DFT results

DFT (PBE) run on ZnHgBa2O4 in P4/mmm, No. 123 finished: cell volume per atom = 19.3 Å³/atom
DFT (PBEsol) run on cubic perovskite strontium titanium trioxide, under uniaxial strain of +1% in the [110] direction finished: cell volume per atom = 11.8 Å³/atom [expt.: unstrained SrTiO3 (Pm-3m): volume 11.91 Å³/atom (diffraction)]
DFT-LDA run on GeIn2S2Te2 in R3m, No. 160 finished: cell volume per atom = 24.4 Å³/atom
PBE+D3(BJ) run on TaSn2S3Se3 in P3m1 finished: cell volume per atom = 22.5 Å³/atom
PET-MAD-S 1.6 (machine-learned potential) run on TiHfN2 in C2, No. 5, -2.4% (001) biaxial strain finished: cell volume per atom = 10.4 Å³/atom
Buckingham (force field) run on titanium(IV) oxide(B), under uniaxial strain of -2% in the [010] direction finished: cell volume per atom = 11.8 Å³/atom [expt.: unstrained TiO2 (P42/mnm): volume 10.39 Å³/atom (diffraction)]
vdW-DF-cx run on ScInN2 in R-3m finished: cell volume per atom = 12.1 Å³/atom
DFT-LDA run on Zn4CdTe5 in I-4m2, No. 119 finished: cell volume per atom = 28.2 Å³/atom
vdW-DF-C09 run on L12 Ni3Fe in Pm-3m finished: cell volume per atom = 10.6 Å³/atom [expt.: volume 11.14 Å³/atom (diffraction)]
PET-OMAD-S (machine-learned potential) run on V3Li3S5Se in Cm, No. 8, +0.75% (001) biaxial strain finished: cell volume per atom = 14.7 Å³/atom
PET-OMat-S (machine-learned potential) run on anti-CdCl2-type dicesium oxide in R-3m, No. 166, +2% (0001) biaxial strain finished: cell volume per atom = 37.8 Å³/atom [expt.: unstrained Cs2O (R-3m): volume 33.10 Å³/atom (diffraction)]
PET-OMat-S (machine-learned potential) run on A-site-ordered perovskite V4Cu3CaO12 finished: cell volume per atom = 10.1 Å³/atom [expt.: volume 9.66 Å³/atom (diffraction)]
DFT (PBE) run on Y2Tl2S3O in Pm, No. 6, -2% (001) biaxial strain finished: cell volume per atom = 24.5 Å³/atom
DFT (PBEsol) run on FeCo in R-3m, No. 166 finished: cell volume per atom = 10.7 Å³/atom [expt.: FeCo (Pm-3m): volume 11.66 Å³/atom (diffraction)]
DFT (PBE) run on Al2Ga3N5 in I-4m2, No. 119, under uniaxial strain of -1% in the [100] direction finished: cell volume per atom = 11.3 Å³/atom
DFT (PBEsol) run on GaSc5N6 in P4/mmm, No. 123 finished: cell volume per atom = 11.0 Å³/atom